First-principles data

| formula | symmetry | system | theory | remark | result | experiment |
|---|---|---|---|---|---|---|
| selenious anhydride | P2$_{1}$2$_{1}$2$_{1}$ | at 2 GPa | HSE06+D3 | doubtful | electron effective mass 0.80 m_e | - |
| CO2 | Pa-3 | - | Hartree-Fock | - | calculated band gap 16.9 eV | - |
| Hf$_{4}$Mo | R$\bar{3}$m | - | HSE06 | without LO-TO splitting | highest zone-center phonon 205 cm-1 | - |
| Ge3Si4 | R-3m | - | vdW-DF-cx | doubtful: it includes the strain energy of another functional's geometry | formation energy 0.3 eV/atom | - |
| V$_{8}$Ta | I4/mmm | - | MACE-MPA-0 (machine-learned potential) | - | bulk modulus 169 GPa | - |
| Ti$_{5}$ZnSn$_{2}$ | I4/mmm | - | PBEsol | - | density of states within about 0.2 eV of the Fermi level 1.036 states/eV per atom | - |
| Mg$_{4}$Nb$_{2}$S$_{9}$ | P6$_{3}$/m | - | MACE-MPA-0+D3(BJ) (machine-learned potential) | - | lowest optical phonon at the zone centre (negative if imaginary) -151.0 cm⁻¹ | - |
| TiZrN$_{2}$ | C2/m | - | r2SCAN | - | density 6.393 g/cm³; mean distance to the nearest neighbour 2.169 Å; lattice constant a 13.68 Å; lattice constant b 3.131 Å; lattice constant c 6.248 Å; β of the conventional cell 103.3 ° | - |
| Nb$_{3}$Zr$_{2}$W$_{3}$ | Immm | - | HISS | - | density of states within about 0.2 eV of the Fermi level 0.685 states/eV per atom | - |
| LiVPtCd | F$\bar{4}$3m | - | HSE06 | - | density 10.21 g/cm³; mean distance to the nearest neighbour 2.682 Å; lattice constant a 6.194 Å; mean distance from the Cd site to its 8 nearest neighbours 2.682 Å | - |
| Mg$_{2}$HfAl | P4/mmm | on the lattice of Mg2HfIn | HSE06 | - | calculated band gap 0.0 eV | - |
| Mg$_{2}$Hg$_{4}$SSe$_{5}$ | P3m1 | -1% biaxial strain in the (0001) plane | ωB97X | - | calculated band gap 4.5 eV | - |
| Pt$_{2}$Si$_{3}$ | P6$_{3}$/mmc | +1% uniaxial strain along [11-20], other dimensions held | PET-OMat-S (machine-learned potential) | - | energy relative to the unstrained cell 1.176 meV/atom; uniaxial stress, positive in tension 2.202 GPa | - |
| BiSbSe$_{3}$ | P$\bar{1}$ | - | PBEsol | doubtful | hole mass (harmonic mean over directions) 0.244 m_e | - |
| Mn2As2O7 | C2/m | no spin | HSE06 | doubtful: it includes the strain energy of another functional's geometry | energy relative to the ferromagnetic start 4853 meV per Mn atom | - |
| ilmenite lithium metaniobate | - | +1.5% uniaxial strain along [1-100] | r2SCAN | doubtful | electron effective mass 2.57 m_e | - |
| B-type yttrium sesquioxide | - | +3% biaxial strain in the (010) plane | PBEsol | - | volume 14 Å³/atom | unstrained Y2O3 (Ia-3): volume 14.87 Å³/atom (diffraction) |
| Co$_{2}$Pt$_{2}$Ni$_{3}$ | C2/m | - | LDA | - | magnetic moment 0.9 μB/atom | - |
| monoclinic CBr4 | C2/c | - | PET-OMAD-S+D3(BJ) (machine-learned potential) | without LO-TO splitting | highest zone-center phonon 652 cm-1 | - |
| SnMo$_{3}$S$_{2}$Se$_{6}$ | P$\bar{6}$m2 | - | GFN1-xTB (tight binding) | doubtful: it relaxed to a cell whose proportions differ from the given one's by over 8% | volume 19 Å³/atom | - |
| LiTaO$_{2}$ | P3m1 | P3m1 order with 25% unlike pairs | r2SCAN | - | density 9.533 g/cm³; mean distance to the nearest neighbour 2.050 Å; lattice constant a 2.916 Å; lattice constant c 20.81 Å | - |
| CeZnCd | P63/mmc | - | HSE06 | - | calculated band gap 0.0 eV | - |
| Ta$_{2}$NbB$_{6}$ | R$\bar{3}$m | - | r2SCAN | - | density 10.45 g/cm³; mean distance to the nearest neighbour 2.002 Å; lattice constant a 5.359 Å; lattice constant c 9.957 Å; mean distance from the Ta site to its 12 nearest neighbours 2.438 Å | - |
| Co$_{5}$PtNi$_{2}$ | I4/mmm | - | HSEsol | doubtful: the run may have ended in a false, metastable or unconverged electronic or spin state | volume 11 Å³/atom | - |
| antiperovskite Ba$_{3}$SnO | Pm$\bar{3}$m | -3% biaxial strain in the (001) plane | r2SCAN+SOC | - | energy relative to the unstrained cell 17.06 meV/atom; mean in-plane stress, positive in tension -2.957 GPa | - |
| B$_{2}$NP | Pmn2$_{1}$ | - | SOGGA11 | - | lowest optical phonon at the zone centre (negative if imaginary) 209.6 cm⁻¹ | - |
| Li4Hf2Se5S | Pm | - | HSEsol | - | calculated smallest direct gap 1.583 eV; median energy of the optical transitions 5.703 eV | - |
| Ti$_{2}$Sn$_{3}$S$_{5}$Se$_{5}$ | Cm | +4.5% biaxial strain in the (001) plane, other dimensions held | r2SCAN+D3(BJ) | - | mean distance to the nearest neighbour 2.562 Å; shortest distance from Ti to its first shell of neighbours 2.336 Å; longest distance from Ti to its first shell of neighbours 2.814 Å | - |
| NaZn2AlSe4 | Aem2 | - | PBEsol | - | volume 24 Å³/atom | - |
| SrBi$_{2}$PbO$_{6}$ | R3 | - | r2SCAN | - | onset of strong absorption (10 per μm) 2.373 eV; reflectance at 589 nm 21.83 %; refractive index at 589 nm 2.754; extinction coefficient at 589 nm 0.007; refractive index at 193 nm 1.747; extinction coefficient at 193 nm 1.611 | - |
| LaMnNP | P4/nmm | -1.5% biaxial strain in the (001) plane | PBEsol | - | density of states within about 0.2 eV of the Fermi level 0.411 states/eV per atom; spin polarisation near the Fermi level -23.80 %; largest spin moment on one atom 1.569 μB; magnetocrystalline anisotropy (positive for an easy axis) 0.121 meV/atom; magnetocrystalline anisotropy per volume (positive for an easy axis) 1.368 MJ/m³; orbital moment of the most magnetic element 0.015 μB | - |
| Sr2CaIrS6 | P21/c | - | MACE-MPA-0 (machine-learned potential) | - | shear modulus (Hill average) 17.45 GPa; Young's modulus (Hill average) 46.52 GPa; Poisson's ratio (Hill average) 0.333; longitudinal speed of sound in a polycrystal 4.024 km/s; transverse speed of sound in a polycrystal 2.015 km/s; elastic Debye temperature 236.1 K | - |